Compound	Symmetry	System	Functional	Mean atomic volume [Å³ per atom]	experiment
Mn2NiPdAl4	Pmmm	-	MACE-MPA-0 (machine-learned potential)	13	-
Cs2K3AuO2Te	P-4m2	-	DFT-r2SCAN	34	-
CO$_2$ (carbon dioxide)	#62	at p = 3 GPa	r2SCAN+D4	12	CO2 (Pa-3) at ambient pressure: volume = 14.82 Å³/atom (150 K, diffraction)
Sn	Cmcm	+3% biaxial strain in the (001) plane	DFT-r2SCAN	40	unstrained Sn (I41/amd): volume = 27.05 Å³/atom (diffraction)
RuTaW$_6$	#123	-	DFT-HSE06	16	-
Ni$_7$Pd$_5$Sc$_2$Ti$_2$	#121	-3% (001) biaxial strain	DFT-r2SCAN	13	-
Al$_7$MgSr$_2$	#115	-	DFT-r2SCAN	23	-
Rb2FeF5	P4/mmm	+3% uniaxial strain along [001]	DFT-PBEsol	19	unstrained Rb2FeF5 (Pnma): volume = 16.48 Å³/atom (diffraction)
Ag$_5$Au$_2$	#139	+2% (100) biaxial strain	DFT-r2SCAN	18	-
Nb6NiBi2	P-62m	-	DFT-HSE06	19	-
C12H4At4Se2S4	P-1	-	r2SCAN+rVV10	18	-
As$_2$Ga$_3$N	#156	-	OFR2	19	-